Simulation summary

AlGa₂BP₄ (space group P3m1, #156), biaxial ε∥ = -1.5%, (101̄0) plane | DSH | calculated band gap 1.34 eV
WPtNi (space group P4/nmm) | LDA | magnetic moment 0.16 μB/atom
AlCu₂Ti (space group Fm3̄m, #225), (110) biaxial strain, ε∥ = +2%, ε⊥ = 0 | EAM (force field) | lowest optical phonon at the zone centre (negative if imaginary) 135.7 cm⁻¹
Ge₃C (space group R3m, #160), -0.75% axial strain in the [112̄0] direction | GFN1-xTB (tight binding) | density of states within about 0.2 eV of the Fermi level 0.125 states/eV per atom | energy relative to the unstrained cell 0.185 meV/atom | uniaxial stress, positive in tension -0.531 GPa
RuIr₂ (space group Immm, #71) | BEEF-vdW | volume 14.4 Å³/atom
IrCsO₂ (space group P3̄m1, #164) | r2SCAN | electron effective mass 0.50 m_e
LaCaNaH₆ (space group P3, #143) | PET-MAD-S 1.6 (machine-learned potential) | elastic constant C44 37.49 GPa | Poisson's ratio (Hill average) 0.168 | longitudinal speed of sound in a polycrystal 5.174 km/s | transverse speed of sound in a polycrystal 3.269 km/s | elastic Debye temperature 458.6 K
Zn₂CdBeS₄ (space group Amm2, #38) | PBEsol | volume 19.2 Å³/atom
Hf₂SiO (space group P6₃/mmc, #194) | HSE06 | volume 14.5 Å³/atom
AgK₂Cs₃Sb₂ (space group R3̄m, #166), biaxial ε∥ = -4.5%, (0001) plane | PBEsol | lowest optical phonon at the zone centre (negative if imaginary) 43.03 cm⁻¹
CdZnSnSe4 (space group I-4), -1% biaxial strain in the (001) plane | PBEsol (remark: without LO-TO splitting) | highest zone-center phonon 241 cm-1
ordered InP₀.₈Sb₀.₂ (space group I4̄m2, #119), biaxial ε∥ = -1%, (001) plane | LDA | calculated band gap 0.00 eV
BaS3 (space group Aea2), -1.2% uniaxial strain along [010] | LDA | volume 25.9 Å³/atom [experiment: unstrained BaS3 (P21212): volume = 24.16 Å³/atom (diffraction)]
Ba4Pb2BiAsSb2 (space group Pm) | r2SCAN | mean distance from the Pb site to its first shell of neighbours 3.398 Å
Cu₂Y₂Te (space group P6̄m2, #187) | MACE-MPA-0 (machine-learned potential) | bulk modulus 63 GPa
SnCuAgTi (space group F4̄3m, #216) | LDA | formation energy 0.00 eV/atom
ordered InAs₀.₂₅P₀.₇₅ (space group Pm3̄m, #221), -1% axial strain in the [110] direction | HSE06 | lowest optical phonon at the zone centre (negative if imaginary) 43.47 cm⁻¹
Cr₃Ta₄ (space group P6/mmm, #191) | LDA | density of states within about 0.2 eV of the Fermi level 0.805 states/eV per atom
ordered CaHf₀.₅Zr₀.₅Sb₀.₅P₁.₅ (space group Pm, #6), biaxial ε∥ = +0.5%, (001) plane | PET-MAD-S 1.6 (machine-learned potential) | volume 22.9 Å³/atom
ScCuBaSe₃ (space group P2₁/m, #11) | PET-MAD-S 1.6 (machine-learned potential) | volume 25.2 Å³/atom
LiK₃Cs₂F₆ (space group C2, #5) | HSE06 | calculated band gap 7.28 eV
SrRuTeO6 (space group P312), at 5 GPa | HSE06 | lattice constant a 5.181 Å | lattice constant c 5.200 Å | density 5.664 g/cm³ | mean distance to the nearest neighbour 1.988 Å | shortest distance from Sr to its first shell of neighbours 2.489 Å | longest distance from Sr to its first shell of neighbours 2.489 Å
In3SbSeS (space group Cmcm) | HSE06 | calculated band gap 0.00 eV
ordered Mg₀.₄Zn₀.₆S₀.₂Se₀.₈ (space group R3m, #160), (101̄0) biaxial strain, ε∥ = +1.6%, ε⊥ = 0 | HSE06 | calculated smallest direct gap 2.449 eV | energy relative to the unstrained cell 5.010 meV/atom | mean in-plane stress, positive in tension 2.044 GPa